Calculated properties

Ba<sub>2</sub>HgSbBi [Cmc2<sub>1</sub>, no. 36] was studied in r²SCAN, where its volume equals 39.2 Å³/atom.
Sr<sub>4</sub>MgIn<sub>3</sub> [R-3m, no. 166] was studied in PET-OMat-S (machine-learned potential), where its volume equals 34.4 Å³/atom.
Within GGA-PBEsol, Ca8Cu3Ni [Pm] is found to have a volume of 28.8 Å³/atom.
Within PET-OMAD-S (machine-learned potential), Sr<sub>2</sub>AgB<sub>2</sub>S<sub>6</sub> [C2/m, no. 12] is found to have a volume of 20.7 Å³/atom.
Within r²SCAN, NbMo<sub>3</sub>Co<sub>4</sub>Si<sub>4</sub> [Pm, no. 6] is found to have a volume of 12.6 Å³/atom.
CuSnSb [F-43m, no. 216] was studied in PET-MAD-S 1.6 (machine-learned potential), where its volume equals 23.0 Å³/atom.
Gd<sub>3</sub>GaO [Pm-3m, no. 221] was studied in GGA-PBEsol, where its volume equals 20.8 Å³/atom.
Within WC, Rb<sub>2</sub>Al<sub>2</sub>Se<sub>3</sub>S [P1, no. 1] is found to have a volume of 30.6 Å³/atom.
Within GGA-PBEsol, ZnCdSn<sub>6</sub>Te<sub>8</sub> [I4/mmm, no. 139] is found to have a volume of 29.5 Å³/atom.
Within PET-MAD-S 1.6 (machine-learned potential), Ta<sub>4</sub>Mo<sub>2</sub>C<sub>5</sub> [C2, no. 5] is found to have a volume of 11.8 Å³/atom.
Sc3Zn4Si2 [P-62m] was studied in PET-OMat-S (machine-learned potential), where its volume equals 16.8 Å³/atom.
Within PET-OMat-S (machine-learned potential), Sr<sub>2</sub>Cu<sub>2</sub>In<sub>2</sub>Se<sub>5</sub>S [Cm, no. 8] is found to have a volume of 23.9 Å³/atom.
Within PET-MAD-S 1.6 (machine-learned potential), Zr2TiIr2RhIn3 [Amm2] is found to have a volume of 18.2 Å³/atom.
Within r²SCAN, Pt<sub>8</sub>Sb [C2/m, no. 12] is found to have a volume of 15.8 Å³/atom.
Within rev-vdW-DF2, La<sub>2</sub>PoTe [P4/mmm, no. 123] is found to have a volume of 35.4 Å³/atom.
Within GGA-PBEsol, Li<sub>3</sub>AcAs<sub>2</sub> [C2/m, no. 12] is found to have a volume of 19.9 Å³/atom.
Within GGA-PBEsol, Ta<sub>2</sub>NiGe [P2<sub>1</sub>/m, no. 11] is found to have a volume of 15.1 Å³/atom.
V<sub>2</sub>CrCo [P4/mmm, no. 123] was studied in r²SCAN (remark: doubtful), where its volume equals 12.1 Å³/atom.
Rb<sub>2</sub>CaZn<sub>2</sub>Se<sub>4</sub> [C2/m, no. 12] was studied in r2SCAN+rVV10, where its volume equals 27.5 Å³/atom.
In the lab, NbIr3 (Pm-3m) shows a volume of 14.72 Å³/atom (diffraction). NbIr<sub>3</sub> [R-3m, no. 166] was studied in AM05, where its volume equals 14.6 Å³/atom.
Cs<sub>2</sub>I<sub>3</sub>BrF<sub>2</sub> [I4mm, no. 107] was studied in HSE, where its volume equals 39.4 Å³/atom.
Ti<sub>2</sub>VPtN [Cmmm, no. 65] was studied in GGA-PBEsol (remark: doubtful: it relaxed to a cell whose proportions differ from the given one's by over 8%), where its volume equals 12.8 Å³/atom.
Within HSE, BaSrHfS<sub>4</sub> [I4mm, no. 107] is found to have a volume of 26.5 Å³/atom.
When NaCd4As3 (R-3m) is measured, the volume is 24.12 Å³/atom (200 K, diffraction). Within PET-OMAD-S (machine-learned potential), NaCd4As3 [R-3m] is found to have a volume of 23.9 Å³/atom.